DFT results

Formula	Symmetry	System	Theory	Remark	Result	measured
Ta2HfSi6(001) surface	C222, no. 21	6.6-Å-thick slab	GGA-PBE	-	theoretical E_g 0.00 eV	-
Si3C	R3m	-	DFT-LDA	doubtful: it includes the strain energy of another functional's geometry	formation energy 0.28 eV per atom	-
rock-salt PbTe	Fm-3m	(001) surface, 13.1 Å film	RPBE	-	ionization potential (IP) 4.54 eV	PbTe (Fm-3m): ionisation energy = 5 eV (photoemission threshold)
ordered Sn0.125Si0.875	P3m1, no. 156	neutral tin vacancy, 32-atom supercell, Si-rich conditions	DFT-LDA	doubtful: it includes the strain energy of another functional's geometry	formation enthalpy 3.45 eV	-
rock-salt LuBi	Fm-3m, no. 225	-	GGA-PBEsol	-	density of states N(E) averaged over approximately E_F ± 0.4 eV 0.169 states/eV per atom	-
α-CdIn2Se4	-	neutral indium vacancy, 28-atom simulation cell	GGA-PBE	-	mean radial shift ⟨Δr⟩ of the defect's first neighbours (negative if inward) -0.703 Å; largest host-atom relaxation distance 1.005 Å	-
TaMoCN(11-20) surface	P-6m2, no. 187	10.8-Å-thick slab	GGA-PBEsol	-	surface energy per unit area 1.47 J/m^2	-
HfC(11-20) surface	P63mc, no. 186	7.6-Å-thick slab	GGA-PBEsol	-	mean nearest-neighbour distance 2.173 Å; film thickness measured between the outermost atomic centers 6.216 Å; minimum interatomic distance 2.124 Å	-
LaCu2	P6/mmm, no. 191	-	GGA-PBEsol	-	formation energy -0.17 eV per atom	-
ordered Ge0.5Si0.5O2(110) surface	I41md, no. 109	4.3-Å-thick slab	GGA-PBEsol	-	CBM depth below vacuum 5.52 eV	-
WGeSi	-	film, in (110) orientation,, about 12 Å thick, with platinum in place of the outermost germanium	GGA-PBE	-	density of states N(E) averaged over approximately E_F ± 0.2 eV 0.547 states/eV per atom	-
Na2PS3	C2/m	neutral P interstitial, 36-atom cell, from the pure elements	GGA-PBEsol	-	formation enthalpy 3.47 eV	-
ordered Hf0.5Zr0.5Se2	C2/m, no. 12	-	GGA-PBEsol	doubtful	electron band mass 0.42 m_0	-
Li4Cd2SiGeO8	C2	-	DFT-LDA	doubtful: it includes the strain energy of another functional's geometry	formation energy -2.19 eV per atom	-
D03 Mg3La(110) surface	-	5.3-Å-thick slab	GGA-PBEsol	-	theoretical E_g 0.00 eV	bulk Mg3La (Fm-3m): band gap = 0 eV (a metal, no gap)
HfMoO5(010) surface	Cm, no. 8	7.7-Å-thick slab	GGA-PBEsol	-	CBM depth below vacuum 4.97 eV	-
LiMg2Mn3O8	R3m, no. 160	-	GGA-PBE	doubtful: it includes the strain energy of another functional's geometry	formation energy -2.14 eV per atom	-
Ga2NAs	R3m, no. 160	tellurium incorporated on the arsenic sublattice, with 14.3% tellurium	GGA-PBEsol	-	density of states N(E) averaged over approximately E_F ± 0.4 eV 0.151 states/eV per atom	-
Ga2Al3As4Sb	R3m, no. 160	zinc incorporated on the aluminum sublattice (site 1 of 3), substitution level 1/12	GGA-PBEsol	doubtful	theoretical largest E_g near the Fermi energy 0.413 eV	-
CoCu2	C2/m, no. 12	-	GGA-PBEsol	-	net spin moment 0.49 μB per atom	-
ordered PbS0.8Te0.2	R-3m, no. 166	-	PET-OMat-S (machine-learned potential)	-	lowest zone-center optical phonon frequency (negative if imaginary) 19.09 cm-1	-
Fe6PtPd	P4/mmm, no. 123	lead incorporated on the platinum sublattice, substitution level 1/4	r2SCAN meta-GGA	-	density of states N(E) averaged over approximately E_F ± 0.4 eV 0.877 states/eV per atom; spin polarization around the Fermi energy -70.86 %; maximum spin magnetic moment on a single atom 3.023 Bohr magnetons	-
rock-salt LiCl	Fm-3m, no. 225	silver incorporated on the lithium sublattice, substitution level 1/27	SevenNet-l3i5 (machine-learned potential)	-	substitution energy 3.02 eV	-
Be2Mg3O5	Imm2, no. 44	-	HSE06@PBE	-	theoretical E_g 5.82 eV	-
anti-ThCr2Si2-type La2BiO2	-	lead incorporated on the bismuth sublattice, substitution level 1/5	PET-MAD-S 1.6 (machine-learned potential)	-	substitution energy 0.36 eV	-
C11b NbSi2	I4/mmm	-	GGA-PBEsol	-	a-axis lattice constant 3.254 Å; unit cell dimension c 8.199 Å	-
ordered Hg0.5Zn0.5Te(11-20) surface	R3m, no. 160	6.7-Å-thick slab	GGA-PBEsol	-	CBM depth below vacuum 4.00 eV	-
MgZn3S3Se	Pm	-	r2SCAN meta-GGA	-	average nearest-neighbor distance around Zn (CN = 4) 2.373 Å; average nearest-neighbor distance around Mg (CN = 4) 2.453 Å	-
BeGa2Ti3	P-3m1, no. 164	-	GGA-PBEsol	-	density of states N(E) averaged over approximately E_F ± 0.4 eV 0.923 states/eV per atom	-
In3GaSe3S	P3m1	N substituting for S, under -3% of biaxial strain in the (0001) plane (on the ordered crystal's own axes), 1 in 4	DFT-LDA	doubtful: the moment doesn't fit the electron count, so bands are partly filled on this k-mesh	total magnetic moment per cell 0.556 Bohr magnetons; maximum spin magnetic moment on a single atom 0.214 Bohr magnetons	-
Sn2AuAg4In5	Cm, no. 8	-	GGA-PBEsol	-	formation energy -0.04 eV per atom	-
rutile SnO2	P42/mnm	(001) surface, 6.5 Å film	GGA-PBE	-	theoretical E_g 0.71 eV	bulk SnO2 (rutile, P42/mnm): band gap = 3.8 eV (powder, UV-vis-NIR diffuse reflectance)